Calculated properties

formula & space group & case & functional & remark & result & experimental value \\
\hline
Ba2GeSe4 & P21/m & +1% biaxial strain in the (100) plane & DFT (r2SCAN) & - & lattice constant a 7.032 Å; lattice constant b 7.211 Å; lattice constant c 9.293 Å; density 4.949 g/cm³; mean distance to the nearest neighbour 2.620 Å; shortest distance from Ge to its first shell of neighbours 2.346 Å & Ba2GeSe4 (P21/m): a = 6.996, b = 7.094, c = 9.174 Å (diffraction structure determination, on the paper's own axes) \\
Hf12Te3S & P1 & - & DFT (r2SCAN) & - & lattice constant a 5.473 Å; lattice constant b 8.301 Å; lattice constant c 8.333 Å; density 12.49 g/cm³; mean distance to the nearest neighbour 2.786 Å; shortest distance from Hf to its first shell of neighbours 2.650 Å & - \\
HfSn$_{2}$S$_{6}$ & - & two-dimensional (2D) nanosheet & DFT (r2SCAN) & - & lattice constant a 3.655 Å; lattice constant b 19.11 Å; mean distance to the nearest neighbour 2.557 Å; height between the outermost atoms 2.923 Å & - \\
TeO2 & Ima2 & - & hybrid DFT (HSE06) & - & lattice constant a 6.874 Å; lattice constant b 13.16 Å; lattice constant c 4.547 Å; density 5.153 g/cm³; mean distance to the nearest neighbour 1.868 Å & TeO2 (paratellurite, P41212): density 5.9 g/cm³ (single crystal, 293 K) \\
NaLi3O4 & P1 & P1 order & DFT-PBEsol & - & lattice constant a 3.510 Å; lattice constant b 3.853 Å; lattice constant c 6.562 Å & - \\
Pb$_{4}$CdS$_{4}$Te & I4/m & - & DFT (r2SCAN) & - & lattice constant a 9.531 Å; lattice constant c 5.980 Å; density 7.318 g/cm³; mean distance to the nearest neighbour 2.821 Å & - \\
CBr$_{2}$Se$_{4}$ & Pna2$_{1}$ & - & r²SCAN+D3(BJ) & - & lattice constant a 20.88 Å; lattice constant b 4.161 Å; lattice constant c 8.684 Å; density 4.293 g/cm³; mean distance to the nearest neighbour 2.126 Å; shortest distance from C to its first shell of neighbours 1.836 Å & a = 21.169, b = 4.176, c = 8.496 Å (diffraction, on the paper's own axes) \\
MnP-type PdSi & - & pressure: 3 GPa & DFT (r2SCAN) & - & lattice constant a 5.544 Å; lattice constant b 3.438 Å; lattice constant c 6.101 Å; density 7.682 g/cm³; mean distance to the nearest neighbour 2.429 Å; shortest distance from Pd to its first shell of neighbours 2.429 Å & PdSi (MnP type, Pnma) at ambient pressure: density 7.693 g/cm³ (X-ray density); PdSi (Pnma): a = 5.65, b = 3.4, c = 6.15 Å (powder, X-ray diffraction, on the paper's own axes) \\
Rh4Co4Hg4Al3Ga & P-43m & at 1.5 GPa & DFT-PBEsol & - & lattice constant a 6.088 Å; density 11.78 g/cm³; mean distance to the nearest neighbour 2.633 Å; shortest distance from Rh to its first shell of neighbours 2.635 Å; longest distance from Rh to its first shell of neighbours 2.638 Å; change in volume -0.797 % & - \\
C$_{20}$H$_{8}$N$_{2}$S$_{4}$ & P2$_{1}$/c & pressure: 2 GPa & HSE06+D3 & - & lattice constant a 10.79 Å; lattice constant b 4.953 Å; lattice constant c 17.06 Å; density 1.851 g/cm³; mean distance to the nearest neighbour 1.269 Å; shortest distance from H to its first shell of neighbours 1.077 Å & C20H8N2S4 (P21/c): a = 11.247, b = 5.014 Å (single crystal, 173.1 K, single-crystal X-ray diffraction, on the paper's own axes) \\
Hf$_{2}$Ga$_{3}$ & Cmcm & uniaxially strained by +0.75% along [010] & DFT-PBEsol & - & lattice constant a 3.309 Å; lattice constant b 25.37 Å; lattice constant c 4.167 Å; density 10.75 g/cm³; mean distance to the nearest neighbour 2.621 Å; shortest distance from Hf to its first shell of neighbours 2.802 Å & - \\
VHfS$_{4}$ & I$\bar{4}$ & antiferromagnetic order between adjacent (001) planes & DFT-PBEsol & - & lattice constant a 5.362 Å; lattice constant c 10.04 Å; density 4.114 g/cm³; mean distance to the nearest neighbour 2.226 Å & - \\
Ni3Si & Pm-3m & - & DFT (r2SCAN) & - & lattice constant a 3.465 Å; density 8.153 g/cm³; mean distance to the nearest neighbour 2.450 Å & a = 3.506 Å, density 7.9 g/cm³ (cubic) \\
Pb₃STeSe & No. 12 & - & hybrid DFT (HSE06) & - & lattice constant a 22.83 Å; lattice constant b 4.397 Å; lattice constant c 7.626 Å; density 7.917 g/cm³; mean distance to the nearest neighbour 3.065 Å; β of the conventional cell 109.5 ° & - \\
SnGe$_{3}$ & R3m & pressure: 1 GPa & DFT (r2SCAN) & - & lattice constant a 4.157 Å; lattice constant c 40.76 Å; density 5.497 g/cm³; mean distance to the nearest neighbour 2.508 Å; shortest distance from Sn to its first shell of neighbours 2.582 Å; longest distance from Sn to its first shell of neighbours 2.640 Å & - \\
C$_{10}$H$_{12}$P$_{2}$O$_{4}$ & P$\bar{1}$ & pressure: 2 GPa & r²SCAN+D3(BJ) & - & lattice constant a 5.262 Å; lattice constant b 5.790 Å; density 1.666 g/cm³; mean distance to the nearest neighbour 1.213 Å; shortest distance from P to its first shell of neighbours 1.410 Å; longest distance from P to its first shell of neighbours 1.412 Å & - \\
Li2O & Pnma & +0.75% uniaxial strain along [001] & hybrid DFT (HSE06) & - & lattice constant a 5.038 Å; lattice constant b 3.081 Å; lattice constant c 5.858 Å; density 2.182 g/cm³; mean distance to the nearest neighbour 1.943 Å; shortest distance from O to its first shell of neighbours 1.942 Å & unstrained Li2O (Fm-3m): density 2.013 g/cm³ (given as specific gravity) \\
Pb$_{6}$CdSnSe$_{8}$ & P2/m & - & hybrid DFT (HSE06) & - & lattice constant a 7.475 Å; lattice constant b 4.309 Å; lattice constant c 14.27 Å; density 7.729 g/cm³; mean distance to the nearest neighbour 2.991 Å; β of the conventional cell 100.1 ° & - \\
AgCN & R3m & - & r²SCAN+D3(BJ) & - & lattice constant a 5.785 Å; lattice constant c 5.238 Å; density 4.394 g/cm³; mean distance to the nearest neighbour 1.448 Å & a = 5.99, c = 5.26 Å (295 K), density 3950 kg/m³ (298 K) \\
C$_{2}$H$_{6}$Zn & P2$_{1}$/c & - & HSE06+D3 & doubtful: two programs disagree under rVV10 & lattice constant a 3.979 Å; lattice constant c 7.579 Å & a = 7.457 Å (single crystal, 150 K, single-crystal X-ray diffraction, on the paper's own axes) \\
CdZn$_{2}$HgSe$_{4}$ & I$\bar{4}$ & - & hybrid DFT (HSE06) & - & lattice constant a 5.945 Å; lattice constant c 11.76 Å; density 6.069 g/cm³; mean distance to the nearest neighbour 2.521 Å & - \\
Li$_{2}$NiBr$_{5}$ & Cm & -0.8% (010) biaxial strain & DFT-PBEsol & - & lattice constant a 9.912 Å; lattice constant b 8.850 Å; lattice constant c 5.216 Å; density 4.028 g/cm³; mean distance to the nearest neighbour 2.440 Å; shortest distance from Li to its first shell of neighbours 2.596 Å & - \\
cubic perovskite SrNbO3 & Pm-3m & +0.8% biaxial strain in the (111) plane & DFT (r2SCAN) & - & lattice constant a 4.049 Å; density 5.718 g/cm³; mean distance to the nearest neighbour 2.189 Å; shortest distance from Sr to its first shell of neighbours 2.848 Å; longest distance from Sr to its first shell of neighbours 2.878 Å; strain normal to the (111) plane -0.820 % & unstrained SrNbO3 (cubic perovskite, Pm-3m): a = 4.02 Å \\
C9H5F3MoO3 & P1 & at 2 GPa & r²SCAN+D3(BJ) & - & lattice constant a 6.105 Å; lattice constant b 6.193 Å; lattice constant c 6.528 Å; density 2.375 g/cm³; mean distance to the nearest neighbour 1.194 Å; shortest distance from H to its first shell of neighbours 1.074 Å & C9H5F3MoO3 (P1): a = 6.453, b = 6.544, c = 6.785 Å (single crystal, 123 K, single-crystal X-ray diffraction, on the paper's own axes) \\
IrNi3Ge2Si2 & Pm & - & DFT (r2SCAN) & - & lattice constant a 5.276 Å; lattice constant b 3.414 Å; lattice constant c 5.891 Å; density 8.916 g/cm³; mean distance to the nearest neighbour 2.333 Å; β of the conventional cell 90.42 ° & - \\
Hf$_{4}$FeZn$_{3}$ & P4/mmm & antiferromagnetic order between adjacent (001) planes & DFT-PBEsol & - & lattice constant a 3.195 Å; lattice constant c 13.08 Å; density 12.01 g/cm³; mean distance to the nearest neighbour 2.770 Å & - \\
HfNb$_{3}$CN$_{2}$ & Imm2 & - & DFT (r2SCAN) & - & lattice constant a 4.440 Å; lattice constant b 4.469 Å; lattice constant c 8.802 Å; density 9.455 g/cm³; mean distance to the nearest neighbour 2.158 Å & - \\
Sc9Al3N2 & P-3m1 & at 16 GPa & DFT (r2SCAN) & - & lattice constant a 5.985 Å; lattice constant c 7.337 Å; density 3.747 g/cm³; mean distance to the nearest neighbour 2.300 Å; shortest distance from Al to its first shell of neighbours 2.986 Å; longest distance from Al to its first shell of neighbours 3.001 Å & - \\
Ba$_{2}$MgBi$_{2}$ & Cmc2$_{1}$ & - & DFT (r2SCAN) & - & lattice constant a 5.006 Å; lattice constant b 18.73 Å; lattice constant c 8.635 Å; density 5.881 g/cm³; mean distance to the nearest neighbour 3.197 Å & - \\
CaMgSb & I4/mmm & uniaxially strained by -2% along [001] & DFT (r2SCAN) & - & lattice constant a 4.475 Å; lattice constant c 15.81 Å; density 3.904 g/cm³; mean distance to the nearest neighbour 3.098 Å; shortest distance from Sb to its first shell of neighbours 3.062 Å; longest distance from Sb to its first shell of neighbours 3.213 Å & - \\
AlSeCl & Pmmn & pressure: 1 GPa & HSE06+D3 & - & lattice constant a 3.455 Å; lattice constant b 5.116 Å; lattice constant c 7.159 Å; density 3.712 g/cm³; mean distance to the nearest neighbour 2.391 Å; shortest distance from Cl to its first shell of neighbours 2.349 Å & AlSeCl (monoclinic, P21/m) at ambient pressure: density 2.43 g/cm³ \\
Ag$_{7}$Cu$_{2}$ & I4/mmm & - & DFT (r2SCAN) & - & lattice constant a 2.851 Å; lattice constant c 35.48 Å; density 10.16 g/cm³; mean distance to the nearest neighbour 2.747 Å & - \\